KAsF4 (space group C2), ε_biax = +1.5% in the (001) plane, all other strains zero by PBEsol → lowest zone-center optical phonon frequency (negative if imaginary) 67.33 cm-1, mean clamped-ion dielectric constant 2.182, direction-averaged n(0) 1.477
Mg2ScNbO6 (space group R3) by r2SCAN+D3(BJ) → mean clamped-ion dielectric constant 4.196, direction-averaged n(0) 2.048, linear birefringence (e-ray index minus o-ray index) -0.041
Ta2WO8 (space group Cm), biaxially strained by +2.25% in the (001) plane by SevenNet-0 (machine-learned potential) → average volume per atom 14.8 Å³/atom
InGa5P6 (space group P-4m2) by r2SCAN+D4 → calculated direct band gap 1.776 eV
Nb3Pt2 (space group I4/mmm) by HSE06 → lowest zone-center optical phonon frequency (negative if imaginary) 75.89 cm-1
As3PTe6 (space group Pm) by rVV10 → bulk elastic modulus 31 GPa
Sc2InAl3N6 (space group P-3m1), biaxially strained by +0.8% in the (0001) plane by r²SCAN (remark: without LO-TO splitting) → maximum zone-center phonon frequency (no LO-TO splitting) 747 cm-1
PtClBr3 (space group Cc) by HSE06+D3(BJ) → CBM effective mass 2.17 mₑ
Sc2AlIn3Se6 (space group Cm) by HSE06 (remark: doubtful: the cells may differ in a second way, such as a distortion that only some of them made, so their differences needn't come from the stated change) → average volume per atom 26.4 Å³/atom
Ti3Zn (space group Pm-3n) by PET-OMAD-S (machine-learned potential) → v_L (polycrystal) 5.855 km s⁻¹, v_t (polycrystal) 3.247 km s⁻¹, Debye temperature derived from elastic moduli 432.8 K
Ni2In (space group Fd-3m) by BEEF-vdW → average volume per atom 14.4 Å³/atom; vs experiment: Ni2In (P63/mmc): volume 12.97 Å³/atom (diffraction)
Ti3Pt (space group Pm-3n), +3% [001]/[110] shear strain by HSE06 → lowest zone-center optical phonon frequency (negative if imaginary) 116.0 cm-1
Rb2Au2HfS4 (space group C222) by HISS+SOC (remark: without LO-TO splitting) → maximum zone-center phonon frequency (no LO-TO splitting) 373 cm-1
FeNi5 (space group Cmmm) by LDA → density of electronic states g(E) within roughly 0.2 eV on either side of the Fermi level 1.051 states/eV per atom, degree of spin polarisation around E_F -67.60 %, largest local spin magnetic moment μ_spin 2.691 μB
B2 RuAl (space group Pm-3m), biaxially strained by +1% in the (110) plane by vdW-DF-cx → average volume per atom 13.6 Å³/atom; vs experiment: unstrained RuAl (Pm-3m): volume 13.39 Å³/atom (diffraction)
NaTlCdS2 (space group C2/m) by PBEsol (remark: without LO-TO splitting) → maximum zone-center phonon frequency (no LO-TO splitting) 252 cm-1